First-principles data

Compound; Space group; Functional; Highest spin moment of any atom [μ_B]; experiment
WV2O6; P42/mnm; PBE+U; 1.900; ordered moment = 0.9 μB (for V, neutron powder diffraction)
Cr₃CuAl₂C (chromium copper aluminum carbide); Fd3̄m, No. 227; PBE; 1.180; -